With r2SCAN meta-GGA, we obtain for FePO4 [Cmcm] a maximum site-projected spin moment of 4.183 μB. Experimentally, FePO4 (Pnma) has an ordered moment of 4.15 μB (for Fe, at 2 K, by neutron diffraction, on a powder).
With r²SCAN+rVV10, we obtain for RuRhBr6 [P-31m] a maximum site-projected spin moment of 0.833 μB.
With GGA-PBEsol, we obtain for MnGe<sub>3</sub>SSe<sub>3</sub> [Pm] a maximum site-projected spin moment of 4.251 μB.
Calculations on ScNiBi [F-43m] (at the lattice parameters of ScNiSb) with WC yield a maximum site-projected spin moment of 0.000 μB, a ν<sub>VRH</sub> of 0.277, a polycrystalline longitudinal sound velocity of 4.943 km s⁻¹, a S-wave velocity of the polycrystalline material of 2.745 km s⁻¹ and a Debye characteristic temperature from elastic data of 345.4 K.
Calculations on Tl<sub>2</sub>CoP<sub>2</sub>O<sub>7</sub> [P-42<sub>1</sub>m] with r2SCAN meta-GGA yield a maximum site-projected spin moment of 2.690 μB.
Calculations on MgEu<sub>4</sub>Tl [Fmmm] with PBE+U yield a maximum site-projected spin moment of 6.850 μB.
With GGA-PBEsol, we obtain for CaMnC<sub>2</sub>O<sub>6</sub> [R-3] a maximum site-projected spin moment of 4.382 μB.
Calculations on Sc<sub>2</sub>BiFeO<sub>6</sub> [Cm] ((001)-plane biaxial strain: +2%) with HSE06 hybrid DFT yield a maximum site-projected spin moment of 4.106 μB.
With PBE+U, we obtain for Fe<sub>3</sub>V<sub>2</sub>CrO<sub>8</sub> [R-3m] a maximum site-projected spin moment of 3.710 μB.
With rev-vdW-DF2, we obtain for NiGa<sub>2</sub>S<sub>4</sub> (nickel gallium sulfide) [C2/m] (+1.5% [010] uniaxial strain, lateral dimensions fixed) a maximum site-projected spin moment of 1.084 μB, a strain energy of 1.352 meV per atom and a σ<sub>uniaxial</sub> (tensile > 0) of 1.650 GPa.
With GGA-PBE, we obtain for MnP-type FeP [Pnma] a maximum site-projected spin moment of 0.679 μB. As measured, FeP (Pnma) has an ordered moment of 0.46 μB (for Fe, 4.2 K, Fe I site).
Calculations on AgCrS<sub>2</sub> (silver chromium disulfide) [R3m] with GGA-PBE yield a maximum site-projected spin moment of 2.718 μB. In experiments on it, the ordered moment is 2.66 μB (for Cr, 1.5 K, neutron powder diffraction).
With PBE+U, we obtain for K<sub>2</sub>Mn<sub>2</sub>Ge<sub>2</sub>O<sub>7</sub> [P-31m] a maximum site-projected spin moment of 4.620 μB.
Calculations on rhombohedral BiO₆Sc₂Ti [R3] with revPBE yield a maximum site-projected spin moment of 0.335 μB.
With GGA-PBEsol, we obtain for Cr2O3 [R-3c] a maximum site-projected spin moment of 2.522 μB. In the lab, Cr2O3 (R-3c) shows an ordered moment of 2.8 μB (for Cr, 4.2 K).
With GGA-PBE, we obtain for BaCo<sub>2</sub>As<sub>4</sub> [Fddd] a maximum site-projected spin moment of 0.500 μB.
With revPBE, we obtain for MnNiF<sub>4</sub> [Cmmm] ((001)-plane biaxial strain: +2%) a maximum site-projected spin moment of 4.377 μB.
With r2SCAN meta-GGA, we obtain for Co2VO3F3 [Pmn21] a maximum site-projected spin moment of 2.690 μB.
With PBE+U, we obtain for KScNiF<sub>6</sub> [Imma] a maximum site-projected spin moment of 1.840 μB.
Calculations on Ti6Fe7Ga16 [I4/mmm] with GGA-PBE yield a maximum site-projected spin moment of 1.660 μB.
With GGA-PBEsol, we obtain for AgCrO2 [C2/m] (-1.5% biaxial strain in the (010) plane) a maximum site-projected spin moment of 2.636 μB, a strain energy of 6.136 meV per atom and an avg. in-plane stress (+ = tension) of -5.531 GPa.
With HSE06 hybrid DFT, we obtain for Sr<sub>2</sub>ZrRuO<sub>6</sub> [I4/m] a maximum site-projected spin moment of 1.510 μB.
Calculations on CsRbMnHgF6 [P42/mmc] with GGA-PBEsol (remark: doubtful) yield a maximum site-projected spin moment of 4.195 μB and an energy relative to the F-43m ordering of 73.60 meV per atom.
Calculations on spinel LiCr<sub>2</sub>O<sub>4</sub> with DFT-LDA yield a maximum site-projected spin moment of 2.345 μB.